TaO2F (P4/mmm), -3.6% uniaxial strain along [001] / GW (G0W0@PBE) / calculated energy gap: 3.11 eV [experimental value: unstrained TaO2F (perovskite-type with empty A site, Pm-3m): band gap 4.1 eV (powder, diffuse reflectance)]
tetragonal CdGaAlSe4 (I-4) / PBEsol+D3 / V/N: 24.4 Å3/atom
tetragonal RuFe2Ni (P4/mmm) / SevenNet-0 (machine-learned potential) (remark: without LO-TO splitting) / highest phonon wavenumber at q = 0 (without LO–TO splitting): 243 cm^-1
monoclinic Hf2Ti2NbN5 (Cm) / MACE-MPA-0 (machine-learned potential) / enthalpy of formation: -1.63 eV atom⁻¹
AuCl (P63mc) / PBEsol / density: 8.842 g/cc / unit cell dimension a: 3.504 angstrom / c-axis length: 8.211 angstrom / average distance from the Au site to its 4 nearest neighbors: 2.600 angstrom [experimental value: AuCl (I41/amd): density 7.6 g/cm³]
BeB12C2 (R-3m) / PBEsol / density of electronic states g(E) within roughly 0.4 eV on either side of the Fermi level: 0.197 states/eV per atom
Sc8AlInN10 (R-3m), at 9 GPa / PET-OMAD-S+D3(BJ) (machine-learned potential) / V/N: 10.3 Å3/atom
rhombohedral HfZrCN (R3m) / PBEsol / density of electronic states g(E) within roughly 0.2 eV on either side of the Fermi level: 0.240 states/eV per atom / mean Fermi speed: 8.489 10⁵ m/s